MoO2Cl2·H2O (Pmn21): calculated and measured properties

Volume
- experiment: 15.51 Å³/atom (diffraction)
- calculated, r2SCAN+D4: 15.25 Å³/atom
- calculated, DFT (r2SCAN): 15.73 Å³/atom
- calculated, r2SCAN+rVV10: 14.99 Å³/atom